Within HSE, In₂N₆Sc₃Y (space group P3m1, trigonal) is found to have a minimum optical phonon frequency ω_min at the Γ point (imaginary modes negative) of 78.81 1/cm.
Hg2V2O7 (space group C2/m) was studied in r²SCAN (remark: doubtful: two programs disagree under PBEsol), where its calculated smallest valence-to-conduction band gap at the same k-point equals 2.350 eV.
Mg4InGaAs2N8 (space group Pm) was studied in r²SCAN (remark: doubtful), where its harmonic mean of the directional hole effective masses equals 1.515 m₀.
Within HSE, NbPdPt (space group I4mm, tetragonal) is found to have a calculated band gap of 0.00 eV.
Within HSE, Ag₂GeS₂Te (space group Cmc2₁, orthorhombic) is found to have an average volume per atom of 25.5 Å^3/atom.
Within GGA-PBEsol, AgAu₂Y (space group P4/mmm, tetragonal) is found to have a minimum optical phonon frequency ω_min at the Γ point (imaginary modes negative) of 38.86 1/cm.
Within optB88-vdW, Al₂In₃Ta₃ (space group P6̄2m, hexagonal) is found to have a N(E) within ~0.2 eV of EF of 0.518 states/eV per atom.
Al₇Rh (space group P4/mmm, tetragonal) was studied in HSEsol, where its calculated band gap equals 0.00 eV.
Within HSE, Zn4SSe3 (space group I-42m) (-1% uniaxial strain along [001]) is found to have a calculated band gap of 2.59 eV.
wurtzite CdS (space group P63mc) (-2% uniaxial strain along [0001]) was studied in GGA-PBEsol (remark: doubtful), where its static εr equals 9.5. When unstrained CdS (P63mc) is measured, the static permittivity is 9.1.
Within WC, Al₂Rh₃Y (space group P6/mmm, hexagonal) (fixed YCu₃Al₂ cell) is found to have a N(E) within ~0.2 eV of EF of 0.618 states/eV per atom.
CdLiRbSSe (space group C222₁, orthorhombic) was studied in r²SCAN, where its heat of formation equals -1.24 eV/atom.
IrNiP₂Sr (space group I4̄m2, tetragonal) (fixed CaIrNiP₂ cell) was studied in r²SCAN, where its bulk resistivity at room temperature equals 56.9 μΩ cm.
BaO₆Sr₂Zn₃ (space group C2, monoclinic) (1.5 GPa) was studied in GGA-PBEsol, where its static εr equals 12.7.
Within r²SCAN, AgAl₂Ru₃Ti₂ (space group I4̄m2, tetragonal) is found to have an average volume per atom of 14.3 Å^3/atom.
Within r²SCAN, AsSiTa (space group P4/nmm, tetragonal) is found to have an average volume per atom of 16.1 Å^3/atom. In experiments on it, the volume is 16.03 Å³/atom (diffraction).
BiO₈Sr₃V (space group R3m, rhombohedral) was studied in r²SCAN, where its calculated smallest valence-to-conduction band gap at the same k-point equals 2.261 eV.
KNaLi2Se2 (space group P4mm) was studied in LDA, where its average volume per atom equals 21.0 Å^3/atom.
Within optB88-vdW, NbO₆ScSr₂ (space group Fm3̄m, cubic) is found to have a CBM effective mass of 0.59 m₀.
AsTa₂ (space group P6̄2m, hexagonal) was studied in BEEF-vdW, where its average volume per atom equals 17.0 Å^3/atom.
Within PET-OMat-S (machine-learned potential), AgCd2InSe4 (space group Cm) is found to have a bulk modulus B of 42 GPa.
Ga5P3As2 (space group Imm2) was studied in GGA-PBEsol, where its minimum optical phonon frequency ω_min at the Γ point (imaginary modes negative) equals 68.32 1/cm.
Ge7S5Se2 (space group R-3m) was studied in r²SCAN, where its minimum optical phonon frequency ω_min at the Γ point (imaginary modes negative) equals -143.3 1/cm.
AgAuSe₄ (space group P2/c, monoclinic) was studied in vdW-DF3-opt2, where its calculated band gap equals 0.00 eV.